DFT results

Compound	Space group	Method	Result	observed
NaAl(CO3)(OH)2	Imma	r²SCAN+rVV10	volume per atom 9.6 Å³/atom	volume 9.84 Å³/atom (diffraction)
GaLiK2N2	Ibam	DFT-r2SCAN	net magnetization 0.00 μB per atom	-
FeScO2(OH)2	Cc	r²SCAN+U	enthalpy of formation -2.17 eV atom⁻¹	-
FeNaS2	Cm	DFT-r2SCAN	maximum on-site magnetic moment 3.39 μ_B; spontaneous magnetization 0.00 T; FM stabilisation energy against the most favourable competing order -445 meV per magnetic atom	-
RbPO3	Pbcm	DFT-HSE06	calculated Eg 7.23 eV	-
Mg2SnS4	I-4	r²SCAN+rVV10	enthalpy of formation -1.10 eV atom⁻¹	-
Pb3FeO5H	P6_3	r²SCAN+U	enthalpy of formation -1.25 eV atom⁻¹	-
Pt2ThLu	Amm2	DFT-r2SCAN	volume per atom 22.7 Å³/atom	-
TlAuCl4	I4/mcm	r²SCAN+rVV10	volume per atom 28.6 Å³/atom	TlAuCl4 (C2/c): volume 28.26 Å³/atom (diffraction)
TiSiS	P4/nmm	DFT-r2SCAN	volume per atom 14.9 Å³/atom	-
Pd2BaP4	I4/mmm	DFT-HSE06	calculated Eg 0.00 eV	-
Tl2LuCl5	P21/m	DFT-HSE06	calculated Eg 4.46 eV	-